Simulation summary

Compound  Space group  System  Theory  Result  expt.
NbSiC2  #186  -  GGA-PBEsol  unit cell dimension a 3.185 Å; c-axis length 11.05 Å  -
titanium nitride iodide (TiNI)  -  carbon substituting for nitrogen in a sheet, on 1 of 8 sublattice sites  GGA-PBEsol  unit cell dimension a 3.431 Å; b lattice parameter 3.976 Å; geometric thickness (center to center of the outermost atoms) 5.832 Å; mean distance between the dopant and its 4 nearest neighbours 2.013 Å; per-atom area change ΔA/A_0 -0.743 %  -
GeSi14C  #156  -  GGA-PBEsol  unit cell dimension a 3.754 Å; c-axis length 24.94 Å  -
FeB-type hafnium monosilicide  #62  -  r²SCAN  unit cell dimension a 6.862 Å; b lattice parameter 3.770 Å; c-axis length 5.221 Å  a = 6.889, b = 3.772, c = 5.223 Å (diffraction, on the paper's own axes)
HfSn2S6  #12  phosphorus substituting for sulfur (next to 3 Sn), on 1 of 18 sublattice sites  PBE+D3(BJ)  unit cell dimension a 12.81 Å; b lattice parameter 3.661 Å; c-axis length 8.607 Å; mean distance between the dopant and its 3 nearest neighbours 2.594 Å; volume change per atom -2.115 %  -
cubic zirconium pyrophosphate  #205  nitrogen substituting for oxygen (next to 2 P), on 1 of 28 sublattice sites  GGA-PBE  unit cell dimension a 8.530 Å; mean distance between the dopant and its 2 nearest neighbours 1.599 Å; volume change per atom 0.215 %  -
Sn2Ge3SeTe4  #8  -  GGA-PBEsol  unit cell dimension a 22.20 Å; b lattice parameter 4.219 Å; c-axis length 6.088 Å; D_calc 6.321 g/cm³; avg. NN distance r_NN 2.812 Å; β (conventional cell) 105.7 °  -
ScTi3N4  #221  magnesium substituting for titanium, on 1 of 12 sublattice sites  GGA-PBE  unit cell dimension a 4.316 Å; mean distance between the dopant and its 6 nearest neighbours 2.193 Å; volume change per atom 0.360 %  -